Calculated properties

* CuAl in Pm-3m: GGA-PBEsol average volume per atom 13 Å^3/atom; vs measured: CuAl (C2/m): volume = 14.03 Å³/atom (diffraction)
* triclinic C₁₉H₁₄F₆N₂ in P1̄: r2SCAN+D3(BJ) (remark: doubtful: the cell isn't fully relaxed) calculated energy gap 1.9 eV